| formula | symmetry | system | method | remark | result | lab value |
|---|---|---|---|---|---|---|
| BiInS3 | - | sheet | HSE06+D4 | - | computed energy band gap 2.15 eV | - |
| TiTa | #65 | under biaxial strain of +0.5% in the (010) plane | DFT-PBEsol | - | average volume per atom 17.1 Å³/atom | - |
| ZrTiC2 | Pmmn | - | vdW-DF-C09 | - | average volume per atom 11.4 Å³/atom | - |
| Ge2SSe | C2/m | - | PW91 | - | average volume per atom 21.9 Å³/atom | - |
| Sr2BiTaO6 | #148 | - | DFT-PBEsol | - | average volume per atom 14.7 Å³/atom | - |
| brookite (titanium(IV) oxide) | - | -1.5% [010] uniaxial strain | SevenNet-l3i5 (machine-learned potential) | - | average volume per atom 11.0 Å³/atom | unstrained TiO2 (Pbca): volume 10.72 Å³/atom (diffraction) |
| KLaTi2O6 | #38 | under biaxial strain of -1% in the (001) plane | DFT-PBEsol | - | computed minimum direct energy gap 2.031 eV | - |
| TiSi | Cmmm | started as Amm2 | DFT-PBE | doubtful: it includes the strain energy of another functional's geometry | ΔE (vs. Pnma phase) 244.3 meV/atom | - |
| TiBiSc2O6 | #155 | - | AM05+U | - | largest on-site spin moment 0.370 μB | - |
| WReS2Se2 | - | 2D sheet | DFT (LDA) | doubtful | work function Φ 4.79 eV | - |
| TiMo2SnS8 | #12 | under biaxial strain of -0.8% in the (001) plane | DFT-r2SCAN | - | longest center-to-vertex distance in the S coordination polyhedron 2.612 Å; relative change in the (001) interplanar spacing 0.392 % | - |
| KScZr2O6 | #38 | at 8 GPa | MACE-MPA-0 (machine-learned potential) | - | average volume per atom 13.9 Å³/atom | - |
| ZnSiN2 (zinc silicon nitride) | #166 | - | DFT-PBEsol | - | harmonic mean of the directional hole effective masses 0.667 m0 | - |
| ZrHfO4 | P-4m2 | +2.4% uniaxial strain along [110] | PET-OMat-S (machine-learned potential) | - | average volume per atom 11.6 Å³/atom | - |
| Ta4NbC5 | #166 | - | DFT-PBEsol | - | density of states N(E) averaged over approximately E_F ± 0.2 eV 0.340 states/eV per atom | - |
| Rb2K3Cl5 | #12 | under biaxial strain of +1.2% in the (010) plane | DFT-PBEsol | - | a-axis lattice constant 16.28 Å; b-axis lattice constant 5.294 Å; unit-cell parameter c 6.665 Å; density ρ 2.796 g/cm³; average nearest-neighbour interatomic distance 3.249 Å; shortest bond length from Rb to its first coordination sphere 3.305 Å | - |